Calculated properties

r2SCAN meta-GGA gives Hg$_3$ZnS$_3$Se [P3m1] a mean atomic volume of 25.2 Å³ per atom.
DFT-LDA gives tetragonal SiS$_2$ a mean atomic volume of 20.7 Å³ per atom. Experiment gives it a volume of 21.34 Å³/atom (diffraction).
DFT (PBEsol) gives Ge$_2$C [I-4m2] a mean atomic volume of 15.0 Å³ per atom.
r2SCAN+rVV10 gives Mg$_3$ZnSe$_4$ [I-42m] a mean atomic volume of 25.1 Å³ per atom.
SG4 predicts that tetragonal scheelite BiVO$_4$ has a mean atomic volume of 12.6 Å³ per atom. Measurements on BiVO4 (Pbcn) find a volume of 13.44 Å³/atom (diffraction).
SevenNet-l3i5 (machine-learned potential) gives scheelite-type LuVO4 [I41/a] (at 10 GPa) a mean atomic volume of 10.9 Å³ per atom. Measurements on LuVO4 (I41/amd) at ambient pressure find a volume of 12.80 Å³/atom (298 K, diffraction).
r2SCAN+D3(BJ) gives GaCl2Br [C2/m] a mean atomic volume of 30.5 Å³ per atom.
DFT (PBEsol) gives NbW$_5$ [P-1] a mean atomic volume of 15.9 Å³ per atom.
rVV10 gives Ga$_2$InSbTe$_6$ [Cm] a mean atomic volume of 32.4 Å³ per atom.
SevenNet-l3i5 (machine-learned potential) predicts that HfNiPtPd [Pmmm] has a mean atomic volume of 15.3 Å³ per atom.
BLYP predicts that CdPb3S4 [Pm-3m] has a mean atomic volume of 27.2 Å³ per atom.
MS-B86bl gives L12 Pt$_3$Pb a mean atomic volume of 16.8 Å³ per atom. Measurements on it find a volume of 16.71 Å³/atom (diffraction).
r2SCAN+rVV10 gives SnTe [Pnma] (-2% biaxial strain in the (100) plane) a mean atomic volume of 31.2 Å³ per atom. As measured, unstrained SnTe (Fm-3m) has a volume of 31.55 Å³/atom (diffraction).
rSCAN predicts that HfGeAs [P4/nmm] has a mean atomic volume of 18.4 Å³ per atom.
DFT (PBEsol) gives BeSe [P4$_2$/mnm] (-2% uniaxial strain along [001]) a mean atomic volume of 17.6 Å³ per atom.
BLYP gives ScIrNiIn [F-43m] a mean atomic volume of 17.0 Å³ per atom.